DFT results

Task: estimate the GGA-PBEsol result for Ga4C3 (R-3m, rhombohedral) (remark: without LO-TO splitting).
Answer: highest phonon wavenumber at q = 0 (without LO–TO splitting) 670 cm-1

Task: estimate the HSE result for cubic cesium cadmium bromide.
Answer: calculated band gap 1.92 eV
In experiments on CsCdBr3 (P63/mmc), the optical gap is 4.1 eV (experimental value quoted from earlier work).

Q: What does PET-MAD-S 1.6 (machine-learned potential) give for a C_i (q = 0) center in beryllium (Be) (P63/mmc, hexagonal) (36-atom simulation cell, with respect to the elemental phases)?
A: The formation enthalpy is 3.19 eV.

Q: What does r²SCAN give for the (1 0 0) surface plane of PdIrSi2 (Pmn21, orthorhombic) (film 3.5 angstroms in thickness)?
A: The electron work function is 4.73 eV.

Task: estimate the GGA-PBE result for the (001) surface of rock-salt TiN (Fm-3m) (14.9 Å film).
Answer: electron work function 2.88 eV
Experiment gives TiN (Fm-3m) a work function of 4.7 eV.

Task: estimate the GGA-PBEsol result for a (110) surface slab of AlCuNi (thickness ≈ 12 Å, In substituted for the outermost Al).
Answer: D(E) averaged from about 0.2 eV below to about 0.2 eV above EF 0.468 states/eV per atom

Task: estimate the GGA-PBE result for the (1 0 0) surface plane of Pb3STe2 (I4/mmm, tetragonal) (film 8.9 angstroms in thickness) (remark: doubtful: it includes the strain energy of another functional's geometry).
Answer: specific surface energy 0.12 J m-2

Task: estimate the WC result for the (0 0 1) surface plane of orthorhombic tantalum(V) nitride (film 10.2 angstroms in thickness).
Answer: calculated band gap 1.12 eV

Q: What does GGA-PBEsol give for the (1 0 0) surface plane of GaIn4Sb5 (Imm2, orthorhombic) (film 6.8 angstroms in thickness)?
A: The average nearest-neighbour interatomic distance is 2.757 Å, the z_max − z_min of the slab's atomic positions is 5.212 Å and the shortest interatomic distance is 2.632 Å.

Task: estimate the HSE06@PBE result for Hf4TeS3O20 (Pm, monoclinic).
Answer: calculated band gap 3.53 eV

Q: What does HSE06@PBE give for a (001) film of ZrO2 (about 14 Å thick)?
A: The E_vac − E_VBM is 7.14 eV.

Task: estimate the r²SCAN result for Cd2BeTe3 (Imm2, orthorhombic).
Answer: highest Γ-point phonon frequency of the simulation cell 440.1 cm-1